Simulation summary

## BaMg2Pt (Cmcm)
r2SCAN+rVV10 results
shear modulus: 22 GPa
Young's modulus: 55 GPa

## Ti₃Ge₂ (No. 127)
DFT (r2SCAN) results
shear modulus: 92 GPa
Young's modulus: 225 GPa

## FePt (No. 166)
DFT (r2SCAN) results
bulk modulus: 217 GPa
observed: FePt (L1_0 tetragonal, P4/mmm): bulk modulus 231 GPa (300 K, high-pressure synchrotron powder XRD)

## Fe2In2S5 (P2/c)
hybrid DFT (HSE06) results
calculated least direct gap: 1.86 eV